Formula, Symmetry, System, Functional, Cell volume per atom [Å³/atom], experimental value
C2N2 (dicyanogen), No. 61, -, r2SCAN+rVV10, 16.0, -
GaSiO3, No. 88, -, r2SCAN, 15.8, -
Sr2Ti6O13, No. 12, -, r2SCAN+U, 12.4, volume 12.38 Å³/atom (diffraction)
Sr7MgTi12O32, No. 8, -, HSEsol, 12.7, -
GdCoGe2, No. 63, -, r2SCAN, 17.3, -
Ba24Ge7ReO40, No. 119, -, r2SCANh, 17.4, -
cuprite copper(I) oxide, -, -, r2SCAN, 12.9, volume 12.96 Å³/atom (diffraction)
K2Pd2Ge, R-3m, -, r2SCAN+rVV10, 32.9, -
Ti3Co20B6, No. 225, -, PBEsol, 9.6, -
YPt5Si3, No. 63, -, r2SCAN, 17.0, -
CuCd2InS4, No. 121, -, r2SCAN, 23.2, -
YCo3Si2, No. 191, no spin, r2SCAN, 13.4, -
Pd8Pt7OsF48, R-3, -, r2SCAN0, 13.1, -
MnN (manganese mononitride), No. 160, -, HSE06, 11.7, -
Ge2SiS6, No. 72, -, r2SCAN+rVV10, 23.4, -
SrPbO3, P-1, -, r2SCAN, 16.4, SrPbO3 (Pnma): volume 14.54 Å³/atom (diffraction)